Calculated properties

Q: What does DFT-PBEsol give for WTi2VS8 (Cmm2) (+3.6% biaxial strain in the (001) plane)?
A: The calculated band gap is 0.0 eV.

Task: estimate the WC result for ScInN2 (R-3m).
Answer: bulk elastic modulus 193 GPa

Q: What does PET-OMat-S (machine-learned potential) give for Al3Cu3Ni (Cm) (uniaxially strained by -2.25% along [010])?
A: The mean atomic volume is 13 Å3/atom.

Q: What does SevenNet-0 (machine-learned potential) give for NbZr3C4 (R-3m) (uniaxially strained by +1.2% along [1-100])?
A: The mean atomic volume is 13 Å3/atom.

Q: What does DFT-PBEsol give for four-layer hexagonal RuBaO3 (+3% biaxial (0001) strain at constant perpendicular cell length)?
A: The average in-plane stress (tensile positive) is 7.776 GPa.

Q: What does PET-OMAD-S (machine-learned potential) give for tetragonal InTe (uniaxially strained by -2.25% along [110]) (remark: without LO-TO splitting)?
A: The highest Γ-point phonon frequency is 182 cm^-1.

Q: What does DFT (r2SCAN) give for rock-salt KBr (Fm-3m) (at 2 GPa)?
A: The unit-cell edge length a is 6.397 Å, the mass density is 3.020 g cm⁻³, the average nearest-neighbor distance is 3.198 Å, the shortest K nearest-neighbour distance is 3.198 Å, the longest K–neighbour distance in the first coordination sphere is 3.198 Å and the relative volume change is -9.293 %.
When KBr (Fm-3m) at ambient pressure is measured, a = 6.59 Å (298 K) and the density is 2.7 g/cm³ (298 K).

Q: What does MACE-MPA-0 (machine-learned potential) give for Ti2W3Si4 (C2/m)?
A: The mean atomic volume is 14 Å3/atom.

Task: estimate the DFT-PBEsol result for ZrSi (Cmcm).
Answer: mean atomic volume 20 Å3/atom
As measured, ZrSi (Cmcm) has a volume of 17.49 Å³/atom (diffraction).

Task: estimate the DFT-PBEsol result for ZnPtY2 (P4/mmm) (+1% biaxial (001) strain at constant perpendicular cell length).
Answer: lowest zone-center optical phonon frequency (negative if imaginary) 81.75 cm^-1

Task: estimate the PET-OMat-S (machine-learned potential) result for ScTe2Sb3Se (R3m) (-2% biaxial strain in the (10-10) plane).
Answer: mean atomic volume 29 Å3/atom

Q: What does DFT (r2SCAN) give for delafossite CuTaN2 (R-3m) (+2.4% biaxial strain in the (0001) plane, other dimensions held)?
A: The ΔE vs. the undeformed cell is 20.04 meV/atom and the average in-plane stress (tensile positive) is 10.56 GPa.